Computed values

When Rh5Sn (space group Cmmm) is calculated with r²SCAN, the minimum optical phonon frequency ω_min at the Γ point (imaginary modes negative) is 116.9 1/cm.
We ran r²SCAN+D3(BJ)-ATM on TiS (space group P-6m2, hexagonal) (+1.5% shear strain between [1-100] and [0001]) and found that its calculated energy gap is 0.00 eV.
When BaCaAu2P2 (space group P-3m1, trigonal) is calculated with GGA-PBEsol, the bulk modulus B0 is 72 GPa.
When Ga5PAs3Sb (space group R3m) (+2.25% uniaxial strain along [11-20]) is calculated with r²SCAN, the minimum optical phonon frequency ω_min at the Γ point (imaginary modes negative) is 40.80 1/cm.
We ran HSE06+D3(BJ) on InGa5Te3Se3 (space group Cm) (+2% uniaxial strain along [010]) and found that its average volume per atom is 27.0 Å³ per atom.
When ScSeF (space group C2/m) (+2.25% biaxial strain in the (001) plane) is calculated with G0W0+BSE, the binding energy of the first direct exciton is 0.362 eV and the index of refraction n at a wavelength of 589 nm accounting for electron-hole attraction is 2.537.
When ordered Ge0.25Si0.75C (space group P-4m2, tetragonal) (+1.5% uniaxial strain along [001]) is calculated with PET-OMat-S (machine-learned potential), the average volume per atom is 11.0 Å³ per atom.
We ran GGA-PBEsol on Zr3CoNi2Al3 (space group P-62m) (remark: without LO-TO splitting) and found that its highest optical phonon frequency at Γ is 338 1/cm.
When Rb2PdH6 (space group Fm-3m) is calculated with GGA-PBEsol, the electron band mass is 0.71 mₑ.
When ordered K0.2Na0.8Br (space group R-3m, rhombohedral) is calculated with DD-r²SCANH+SOC, the calculated energy gap is 7.07 eV.
When Co2Sn2Ge (space group P-3m1, trigonal) is calculated with GGA-PBEsol, the bulk modulus B0 is 128 GPa.
When Ca2BiBr (space group R-3m, rhombohedral) (+2% uniaxial strain along [0001], other dimensions held) is calculated with r²SCAN, the calculated energy gap is 1.02 eV.
We ran rVV10 on SnSb2S2Te2 (space group R3m, rhombohedral) and found that its Hill-averaged shear modulus GH is 20.36 GPa, its Hill-averaged Young's modulus is 51.85 GPa, its elastic stiffness c11 is 80.18 GPa, its elastic stiffness c12 is 25.97 GPa, its elastic stiffness c13 is 26.04 GPa and its elastic stiffness c33 is 42.53 GPa.
We ran SevenNet-l3i5 (machine-learned potential) on HgCd3S2Te2 (space group P3m1, trigonal) and found that its average volume per atom is 31.3 Å³ per atom.
When In3AlNP3 (space group Cm, monoclinic) is calculated with r²SCAN+D3(BJ)-ATM, the average volume per atom is 21.0 Å³ per atom.
We ran PBEsol+D3(BJ) on Mg2Si (space group Fm-3m) (-1% biaxial strain in the (111) plane) (remark: without LO-TO splitting) and found that its highest optical phonon frequency at Γ is 317 1/cm. Experiment gives unstrained Mg2Si (Fm-3m) a highest zone-centre phonon of 267 cm⁻¹ (at 300 K).